Simulation summary

Crystal; Symmetry; Method; Result; observed
Ba2GdInSe5; Cmc21, orthorhombic; DFT-LDA; enthalpy of formation -1.67 eV atom⁻¹; -
CdCl2; R-3m; rVV10; volume per atom 25.2 Å³ per atom; volume 24.94 Å³/atom (diffraction)